First-principles data

| compound | symmetry | method | ΔEf [eV atom⁻¹] | expt. |
|---|---|---|---|---|
| MnPt5P | P4/mmm | r2SCAN | -0.5 | - |
| CuAg5Zn2 | Amm2 | r2SCAN | 0.0 | - |
| cubic iridium fluoride (IrF3) | Fd-3m | r2SCAN | -1.5 | Ir2F6 (R-3c): formation enthalpy -1013 kJ/mol (0 K) |
| NiAgSb4 | P21/c | r2SCAN | 0.0 | - |
| monoclinic U2C2S | C2/c | r2SCAN | -0.9 | - |
| monoclinic Na2ScInSi4O12 | C2 | r2SCAN | -2.9 | - |
| monoclinic vanadium sulfide (VS2) | C2/m | r2SCAN+rVV10 | -1.0 | - |
| tetragonal Cu5SeS2 | I4/mmm | r2SCAN+rVV10 | -0.1 | - |